## Ca3In (P6_3/mmc, No. 194)
r2SCAN results
net moment: 0.21 μB per atom

## Ta5GeC4 (R-3m, No. 166), no spin
r2SCAN results
volume: 12.5 Å³ per atom

## Cu2MnF6 (P2_1/c, No. 14)
r2SCAN results
net moment: 0.33 μB per atom

## CaMn3Pt4O12 (Im-3)
r2SCAN results
remark: the magnetic order is undecided
net moment: 0.75 μB per atom

## B2SeS2 (P2_1/m, No. 11)
HSE06 results
theoretical least direct gap: 2.53 eV

## Y(OH)2F (P-1, No. 2)
r2SCAN+rVV10 results
volume: 9.7 Å³ per atom

## Y3Ni4B4C3 (I4/mmm, No. 139)
PBE results
volume: 11.6 Å³ per atom
measured: volume 11.59 Å³/atom (diffraction)

## Ba2PdO3 (Immm)
HSE06 results
net moment: 0.00 μB per atom

## KBF4 (Ama2, No. 40)
PBE results
theoretical band gap: 7.60 eV

## MnFeGe (P-3m1, No. 164)
r2SCAN+rVV10 results
energy of formation: -0.09 eV per atom

## CrAl8 (P6_3/mcm, No. 193)
r2SCAN results
theoretical band gap: 0.00 eV

## cubic CsEuCl3
r2SCAN results
density: 3.64 g/cm³
energy above competing phases: 11 meV/atom
cohesive energy: 3.92 eV/atom

## TlAlSe2 (C2/c, No. 15)
PBE results
density: 5.35 g/cm³
energy above competing phases: -78 meV/atom
cohesive energy: 3.43 eV/atom

## RbPdCrF6 (P4/nmm, No. 129)
r2SCAN+U results
net moment: 0.56 μB per atom

## BiO2 (P42/mnm)
r2SCAN results
volume: 15.3 Å³ per atom
measured: BiO2 (P21/m): volume 23.80 Å³/atom (298 K, diffraction)

## Cs2Rb2Al5F19 (P4/mmm, No. 123)
r2SCAN results
energy of formation: -3.64 eV per atom

## CoInF3 (Pm-3m, No. 221)
r2SCAN+U results
largest atomic moment: 2.65 μB
magnetisation: 0.00 T
lead of parallel spins over the best other order: -41 meV per magnetic atom

## SrIn4As4 (P-3m1)
PBE results
volume: 29.6 Å³ per atom

## Cs2MgFe(CN)6 (Fm-3m, No. 225)
r2SCAN+rVV10 results
energy of formation: -0.43 eV per atom

## AgBiPo2 (Pnma)
r2SCAN+rVV10 results
net moment: 0.00 μB per atom

## Cu2Te3 (Immm, No. 71)
r2SCAN results
net moment: 0.00 μB per atom

## Lu2ZnGeO6 (P21/c)
r2SCAN results
volume: 10.8 Å³ per atom

## SiHCl3 (Pnma, No. 62)
r2SCAN+rVV10 results
density: 1.89 g/cm³
energy above competing phases: -11 meV/atom
cohesive energy: 3.36 eV/atom

## beta-B2O3
HSE06 results
net moment: 0.00 μB per atom

## TiCo2Ni (Cmcm, No. 63)
r2SCAN results
energy of formation: -0.25 eV per atom

## CaBi2S4 (R-3m)
r2SCAN results
net moment: 0.00 μB per atom

## LiSn2VO6 (R-3)
r2SCAN+U results
volume: 11.2 Å³ per atom

## KPtF3 (Pm-3m)
r2SCAN results
volume: 16.4 Å³ per atom

## Ba3Zr2Os2O12 (P6_3/mmc, No. 194)
r2SCAN results
theoretical least direct gap: 1.19 eV

## Cs2PdBr5 (I4/mmm, No. 139)
HSEsol results
volume: 36.9 Å³ per atom

## CsZnBi (P63/mmc)
r2SCAN+rVV10 results
density: 5.91 g/cm³
cohesive energy: 2.05 eV/atom
states at Fermi level: 0.017 per eV per atom

## Cs2Ag2HfS4 (C222, No. 21)
r2SCAN+rVV10 results
density: 5.11 g/cm³
energy above competing phases: -2 meV/atom
cohesive energy: 4.22 eV/atom